First-principles data

Crystal; Symmetry; experiment; Theory; Remark; Result
Th2K2Se5; Cmcm, No. 63; -; r2SCAN+rVV10; -; incompressibility 34 GPa
VGaO2; C2/m, No. 12; -; r2SCAN+U; -; "maximum magnetic moment on an individual atom 1.46 Bohr magnetons; saturation magnetization 0.00 T; absolute spin polarisation at the Fermi level 0.00 %; E(lowest non-FM order) − E(FM) -47 meV per magnetic atom"
Sc3LaTe6; P21/m, No. 11; -; r2SCAN; -; E_form of the lowest-energy stoichiometric antisite pair 0.80 eV
Ca4ZnIn3; P4/mmm; -; r2SCAN; -; formation energy from the elements -0.49 eV per atom
Cs2GeTe3O12; R-3m, No. 166; -; HSE06; -; "calculated lowest direct bandgap 2.65 eV; calculated E_gap with SO coupling 2.37 eV"
Ga7Cu5Dy; Imm2, No. 44; -; r2SCAN; -; "modulus of elasticity in shear 59 GPa; modulus of elasticity 150 GPa"
AlPt3Fe2; Cmmm, No. 65; -; r2SCAN; -; magnetic moment per atom 1.19 μB per atom
AlIn2Sb3; I-4m2, No. 119; -; HSE06 with spin-orbit coupling where it matters, at 300 K; -; density of states effective mass of holes calculated with the HSE06 hybrid functional 0.24 mₑ
AuLa3O; Pm-3m, No. 221; -; r2SCAN+rVV10; -; incompressibility 80 GPa
InF; Pbcm, No. 57; -; HSE06 with spin-orbit coupling; -; "Rashba-like share of the spin pattern at the bottom of the conduction band (HSE06 hybrid functional) 0.00 %; valley splitting Δv of the valence band edge at the HSE06 level 0.000 meV; direct–fundamental bandgap difference ΔEg in HSE06 with SOC 0.40 eV"
AlSrSiH (0001); P3m1, No. 156; -; r2SCAN; may be polar; surface energy γ 0.80 J m-2
TlC4N4H2; C2/c, No. 15; volume 12.35 Å³/atom (100 K, diffraction); r2SCAN; -; V/N 12.8 Å³/atom